Calculated properties

HSE06 predicts that monoclinic AlNbO4 (biaxially strained by +2% in the (001) plane) has a theoretical Eg of 5.07 eV. PET-MAD-S 1.6 (machine-learned potential) predicts that K2HgSnSe4 (potassium mercury tin selenide) (I-42m, #121) (biaxially strained by +3% in the (001) plane) has a V/N of 30.6 A^3/atom. Experimentally, unstrained K2HgSnSe4 (I-42m) has a volume of 28.27 Å³/atom (diffraction).